Simulation summary

formula & symmetry & case & functional & remark & result & expt. \\
\hline
Pb$_2$AlBiO$_6$ & Fm-3m, cubic & in the unit cell of Ba$_2$AlBiO$_6$ & DFT-HSE06 & - & mean nearest-neighbour distance 2.151 Å; average of the 12 shortest interatomic distances from the Pb site 2.865 Å & - \\
Cs$_2$Se$_5$ & C2/m, monoclinic & - & DFT-HSE06 & - & atomic volume 35.6 Å^3/atom & - \\
In$_2$Ga$_2$PSb$_3$ & P3m1, trigonal & - & DFT-PBEsol & - & bulk elastic modulus 49 GPa & - \\
BaLaAlS$_4$ & P2$_1$/m, monoclinic & - & DFT-r2SCAN & - & a 6.688 Å; b-axis lattice constant 6.710 Å; unit-cell edge length c 8.551 Å; density 3.924 g cm⁻³; mean nearest-neighbour distance 2.452 Å; conventional-cell β 107.9 ° & - \\
TiTa$_2$VC$_4$ & R3m, rhombohedral & - & PET-OMAD-S (machine-learned potential) & - & atomic volume 10.1 Å^3/atom & - \\
Pd$_3$SeS$_5$ & R3, rhombohedral & - & WC & doubtful: it includes the strain energy of another functional's geometry & heat of formation -0.28 eV atom⁻¹ & - \\
CsRbSrH$_4$ & Cmcm, orthorhombic & - & DFT-PBEsol & - & conduction-band effective mass 0.73 m_e & - \\
BaSrIn$_4$O$_8$ & Pm, monoclinic & - & DFT-PBEsol & - & harmonic mean of the directional hole effective masses 1.447 m_e & - \\
Fe5Co2Ni & R3m & +3.6% biaxial strain in the (0001) plane, other dimensions held & DFT-HSE06 & - & D(E) averaged from about 0.2 eV below to about 0.2 eV above E$_F$ 0.197 states/eV per atom; near-E$_F$ spin polarization 19.72 %; largest atomic spin magnetic moment 3.325 Bohr magnetons & - \\
KTlO & C2/m, monoclinic & uniaxial [010] strain of -3.6%, laterally clamped & DFT-PBEsol & - & static dielectric constant 10.0 & - \\
AsS$_2$ & P-3m1, trigonal & - & vdW-DF3-opt2 & - & atomic volume 20.1 Å^3/atom & - \\
V$_2$Ti$_2$O$_7$ & Fd-3m, cubic & - & CHGNet 0.3.0 (machine-learned potential) & - & polycrystalline P-wave velocity 7.665 km/s; transverse wave speed c$_T$ in a polycrystalline solid 3.453 km/s; Debye temperature (elastic) 531.2 K & - \\
MgCo2Sn & P4/mmm & - & DFT-HSE06 & - & D(E) averaged from about 0.2 eV below to about 0.2 eV above E$_F$ 0.159 states/eV per atom; average Fermi velocity 7.949 10⁵ m/s & - \\
Sr$_2$CdH$_6$ & I4/mmm, tetragonal & - & DFT (LDA) & doubtful: the gap is so narrow that the bands may be inverted & harmonic mean of the directional hole effective masses 0.225 m_e & - \\
MgNi$_8$ & I4/mmm, tetragonal & FM ordering & DFT-PBEsol & - & heat of formation -0.01 eV atom⁻¹ & - \\
Ag6Co & R-3 & - & MACE-MPA-0 (machine-learned potential) & - & C$_{44}$ 24.55 GPa; Poisson's ratio from the Hill-averaged bulk and shear moduli 0.355; polycrystalline P-wave velocity 3.618 km/s; transverse wave speed c$_T$ in a polycrystalline solid 1.715 km/s; Debye temperature (elastic) 223.1 K & - \\
NiMgAs & F-43m & - & PET-OMat-S (machine-learned potential) & without LO-TO splitting & highest phonon wavenumber at q = 0 (without LO–TO splitting) 283 cm^-1 & - \\
VPO$_5$ & C2/c, monoclinic & - & LDA+U & - & atomic volume 10.6 Å^3/atom & VPO5 (Pnma): volume = 11.87 Å³/atom (diffraction) \\
Ti$_3$Mo$_5$ & P4/mmm, tetragonal & - & HSE12s & - & D(E) averaged from about 0.2 eV below to about 0.2 eV above E$_F$ 0.940 states/eV per atom & - \\
vacancy-ordered double perovskite cesium hexachloroplatinate(IV) & - & -0.8% axial strain in the [110] direction & vdW-DF3-opt1 & - & atomic volume 27.9 Å^3/atom & unstrained Cs2PtCl6 (Fm-3m): volume = 29.41 Å³/atom (diffraction) \\
CsMnFeO$_6$ & P-31m, trigonal & - & PET-OMat-S (machine-learned potential) & not the ground state & Voigt–Reuss–Hill shear modulus 13.26 GPa; Young's modulus (Voigt–Reuss–Hill average) 35.95 GPa; C$_{11}$ 82.71 GPa; C$_{12}$ 53.74 GPa; C$_{13}$ 21.45 GPa; C$_{33}$ 46.82 GPa & - \\
W$_3$TaS$_6$Se$_2$ & P3m1, trigonal & - & DFT-r2SCAN & doubtful: it includes the strain energy of another functional's geometry & heat of formation -0.90 eV atom⁻¹ & - \\
P$_3$Cl$_{14}$Br & I4/m, tetragonal & -3% [110] uniaxial strain & DFT-PBEsol & - & atomic volume 25.8 Å^3/atom & - \\
Mo$_3$GaC$_2$ & P6$_3$/mmc, hexagonal & in the unit cell of V$_3$GaC$_2$ & DFT-PBEsol & - & D(E) averaged from about 0.4 eV below to about 0.4 eV above E$_F$ 0.633 states/eV per atom & - \\